DFT results

formula; symmetry; system; method; remark; volume [Å³/atom]; observed
AlTa2HfC4; Pmmm; -; r2SCAN; -; 11.1; -
AlAuS2; P2/c; -; PET-OMat-S+D3(BJ) (machine-learned potential); -; 18.4; -
BaNb2O6; C2/m; -; vdW-DF-C09; -; 15.4; BaNb2O6 (P21/c): volume 13.86 Å³/atom (diffraction)
GaRhRuSc; F-43m; -; HSE06; -; 14.8; -
SnCaAu2Se2Te2; C2; -; PBEsol; doubtful: the cells may differ in a second way, such as a distortion that only some of them made, so their differences needn't come from the stated change; 28.7; -
AlGa4BN6; R3; -; HSE06; -; 10.1; -
Al6Ga3ZrHf2; Fmmm; under an applied pressure of 4 GPa; rMS-RPBEl; -; 16.8; -
GaO; F-43m; -; PBEsol; -; 13.5; -
ordered GaAs0.5P0.25Sb0.25; I-4; -; BEEF-vdW; -; 24.8; -
AuCaBa2; Amm2; -; r2SCAN; -; 44.7; -
YK2O6Cl; Fm-3m; -; vdW-DF-cx; -; 12.2; -
AlTi2W; P42/mmc; -; r²SCAN+SOC; -; 15.9; -
ordered SrZr0.5Ti0.5O3; C2/m; -; SevenNet-l3i5 (machine-learned potential); -; 13.3; -
β-cristobalite SiO2; I-42d; -; PET-OMAD-S (machine-learned potential); -; 15.3; SiO2 (P3221): volume 12.56 Å³/atom (298 K, diffraction)
ordered Cd0.25Hg0.25Zn0.5Te0.5Se0.5; P2; -; r2SCAN; -; 28.7; -
Hf5BN4; I4/m; -; PET-OMAD-S (machine-learned potential); -; 11.8; -